{"formula": "Mg₂CdZnS₄", "sg": "P4̄m2, no. 115", "xc": "hybrid DFT (HSE06)", "computed smallest direct gap [eV]": 3.410, "hole mass (harmonic mean over directions) [m_e]": 0.581}
{"formula": "InGa₂AlAs₄", "sg": "Pmm2, no. 25", "case": "+1.6% biaxial strain in (001), no Poisson relaxation", "xc": "hybrid DFT (HSE06)", "computed smallest direct gap [eV]": 1.052, "energy relative to the unstrained cell [meV/atom]": 5.839, "mean in-plane stress, positive in tension [GPa]": 2.329}
{"formula": "BiSb3STe5", "sg": "Pm", "case": "+2.4% uniaxial strain along [001]", "xc": "HISS+SOC", "computed smallest direct gap [eV]": 0.185}
{"formula": "Al₃As₂Sb", "sg": "I4̄m2, no. 119", "case": "pressurized to 4 GPa", "xc": "mTASK", "computed smallest direct gap [eV]": 2.461}
{"formula": "Sr₂TiSnO₆", "sg": "I4/m, no. 87", "xc": "revM06", "computed smallest direct gap [eV]": 7.060}
{"formula": "kesterite-type Cu₂MgSnS₄", "xc": "DFT (r2SCAN)", "computed smallest direct gap [eV]": 0.648, "experiment": "Cu2MgSnS4 (I-4): band gap = 1.55 eV (film, optical absorption)"}
{"formula": "BaSr₂CaSe₄", "sg": "Cmmm, no. 65", "case": "under biaxial strain of -1.5% in the (010) plane", "xc": "TPSSh", "computed smallest direct gap [eV]": 2.663}
{"formula": "RbIn₄I₅", "sg": "I4/m, no. 87", "case": "under biaxial strain of +1.5% in the (001) plane", "xc": "PBE0+SOC", "computed smallest direct gap [eV]": 3.081, "energy relative to the unstrained cell [meV/atom]": 1.974, "mean in-plane stress, positive in tension [GPa]": 0.443}